DFT results

tetragonal CsHSe in I4mm, No. 107
functional: rev-vdW-DF2
conduction-band effective mass: 0.39 mₑ

ZnS in P3m1, -1% biaxial strain in the (10-10) plane
functional: DFT (PBEsol)
energy relative to the unstrained structure: 1.680 meV/atom
average in-plane normal stress (+ tensile, − compressive): -1.411 GPa

D03 Fe3Ge, uniaxially strained by -2.4% along [111]
functional: optB88-vdW
magnetization M: 1.27 Bohr magnetons per atom
measured: unstrained Fe3Ge (Fm-3m): saturation moment per atom 1.323 μB (saturation magnetisation)

SrPbF6 in P312, on the lattice of SrSnF6
functional: DFT (r2SCAN)
remark: without LO-TO splitting
maximum zone-center phonon frequency (no LO-TO splitting): 547 1/cm